HfZr₃S₈ (I4̄2m) by SevenNet-0+D3(BJ) (machine-learned potential) -> lowest optical phonon at the zone centre (negative if imaginary) 59.43 cm⁻¹
Pb₂SnTiO₆ (Pmm2) by DFT-PBE -> hole mass (harmonic mean over directions) 0.546 m_e
WSeTe, two-dimensional structure by DFT-PBEsol -> ionization energy 4.9 eV
Ge₂Si₃ (C2/m), (001) in-plane biaxial strain of +1% by TASK -> calculated smallest direct gap 1.347 eV
ZrPCl (P3m1) by PBE+D3(BJ) -> hole mass (harmonic mean over directions) 1.222 m_e, shear modulus (Hill average) 22.09 GPa, Young's modulus (Hill average) 54.32 GPa, elastic constant C11 106.9 GPa, elastic constant C12 22.27 GPa
WMoS2Se2 (P3m1) by DFT-HSE06 -> calculated smallest direct gap 1.839 eV; vs measured: WMoS2Se2 (alloy, P63/mmc): optical gap 1.74 eV (nanostructure, UV-Vis absorbance)
WMo (Cmme) by WC -> density of states within about 0.2 eV of the Fermi level 0.557 states/eV per atom, mean Fermi velocity 7.219 10⁵ m/s
La₂FeAlO₆ (Fm3̄m) by DFT-HSE06 -> magnetic moment 0.5 μB per atom
PbSi₃C₂Ge₂ (P3m1), at 6 GPa by rVV10 -> calculated band gap 0.0 eV
LiI (P63mc) by GW (G0W0 from PBE) -> calculated smallest direct gap 6.430 eV; vs measured: LiI (P63mc): optical gap 6.12 eV (film, exciton spectrum)
VTi3Si2Ge2 (Pm), +2.4% biaxial strain in the (010) plane by DFT-PBE -> density of states within about 0.2 eV of the Fermi level 0.555 states/eV per atom
HfSe₂ (P4₂/nmc) by DFT-HSE06 -> calculated smallest direct gap 0.920 eV; vs measured: HfSe2 (1T, P-3m1): smallest direct gap 2.02 eV (reflectivity)
B2 IrAl by DFT-PBE (remark: doubtful) -> density of states within about 0.2 eV of the Fermi level 0.247 states/eV per atom
CoNiCu (I4mm) by EAM (force field) -> bulk modulus 157 GPa
FePtNi₆ (P4/mmm), uniaxial strain ∥ [110]: +3% by DFT-PBE -> lattice constant a 3.664 Å, lattice constant c 7.041 Å, density 10.60 g/cm³, mean distance to the nearest neighbour 2.504 Å, shortest distance from Fe to its first shell of neighbours 2.487 Å, longest distance from Fe to its first shell of neighbours 2.628 Å
SiC (Pmma) by PET-OMAD-S (machine-learned potential) (remark: doubtful: it relaxed to a cell whose proportions differ from the given one's by over 8%) -> volume 11 Å³ per atom; vs measured: SiC (R3m): volume 10.33 Å³/atom (diffraction)